Calculated properties

formula; space group; case; measured; method; remark; result
AgCuSnTe3; P2_1/m; -; -; SevenNet-l3i5 (machine-learned potential); -; incompressibility 35 GPa
NdGa2Sb; P4/mmm; -; -; DFT (r2SCAN); -; magnetization M 0.8 Bohr magnetons per atom
Al5InP2As4; P3m1; -1% [1-100] uniaxial strain; -; PET-OMAD-S (machine-learned potential); -; volume 23 Å³/atom
WVS2Te2; P-6m2; spin-polarized, FM; -; rev-vdW-DF2; -; "DOS within ~0.4 eV of E_F 0.652 states/eV per atom; spin polarisation near the Fermi level -12.41 %; maximum spin magnetic moment on a single atom 0.492 Bohr magnetons"
Ce3Ni2B2N3; I4/mmm; +1% biaxial strain in the (001) plane; -; hybrid DFT (HSE06); -; computed energy gap 0.0 eV
Sr2Ti2Sb2OF2; I4/mmm; +2.25% biaxial strain in the (001) plane; -; DFT (r2SCAN); -; volume 20 Å³/atom
Ba3CaHf2O8; P-3m1; -; -; DFT (PBEsol); -; hole eff. mass (directional harmonic avg.) 1.682 m_0
C6H8Cl2N2Ni; P2/c; under 6 GPa; -; hybrid DFT (HSE06); -; computed min. direct gap 3.603 eV
K2Pb2AsP; R3m; -; -; SevenNet-l3i5 (machine-learned potential); -; volume 35 Å³/atom
Ru2NiCuAl2; P4mm; at 10 GPa; -; rev-vdW-DF2; -; DOS within ~0.4 eV of E_F 0.816 states/eV per atom
CuNbO3; P2_1/c; -; CuNbO3 (C2/m): smallest direct gap = 2.09 eV (powder, diffuse reflectance); GW (G₀W₀@r2SCAN); -; "computed min. direct gap 1.334 eV; median energy of optical excitations 4.654 eV"
Sc2VAsO8; Amm2; -; -; DFT (PBEsol); -; conduction-band effective mass 1.84 m_0
AuAlSiSe4; I-4; -; -; DFT (r2SCAN); -; Debye temperature derived from elastic moduli 229.7 K
HfTiGe; P-62m; +1% [11-20] uniaxial strain; -; DFT (r2SCAN); -; volume 18 Å³/atom
In2Al6Sb5As3; P3m1; (0001)-plane biaxial strain: -1%; -; hybrid DFT (HSE06); -; "strong-absorption onset (α = 10 μm⁻¹) 2.747 eV; power reflection coefficient at 589 nm 31.89 %; index of refraction n for 589 nm light 3.587; extinction coefficient k at 589 nm 0.164; index of refraction n for 193 nm light 1.137; extinction coefficient k at 193 nm 2.509"
YRh2InGe; P4/nmm; -; -; SevenNet-0 (machine-learned potential); without LO-TO splitting; highest Γ-point phonon frequency 275 1/cm
Ag5FBr4; I4/mmm; -; -; DFT (PBEsol); -; volume 23 Å³/atom
Ta2Sn2S7Se; P3m1; under 1 GPa; -; r2SCAN+D3(BJ)-ATM+SOC; -; DOS within ~0.4 eV of E_F 0.300 states/eV per atom
ScAl2P6; P6/mmm; -; -; DFT (r2SCAN); -; "ρ_calc 2.761 g/cc; average nearest-neighbor distance 2.498 angstrom; a-axis lattice constant 7.703 angstrom; lattice parameter c 3.333 angstrom; average distance from the P site to its 3 nearest neighbors 2.395 angstrom"
Y2Pd5Si2; P4/mmm; -; -; DFT (r2SCAN); -; "a-axis lattice constant 4.135 angstrom; lattice parameter c 8.975 angstrom; ρ_calc 8.289 g/cc; average nearest-neighbor distance 2.591 angstrom"
Ag2POF5; Imm2; -; -; SOGGA; -; E_form -1.7 eV/atom
AuCu; Pm-3m; -; -; AM05; -; "DOS within ~0.2 eV of E_F 0.293 states/eV per atom; mean Fermi speed 11.19 10⁵ m/s"
CdHg4SeTe4; Imm2; (001)-plane biaxial strain: -2%; -; DFT (PBEsol); -; "energy difference ΔE with respect to the unstrained lattice 3.380 meV/atom; avg. in-plane stress (+ = tension) -0.826 GPa"
C3H3N7S3; P-1; under 1.5 GPa; -; rVV10; -; computed min. direct gap 0.623 eV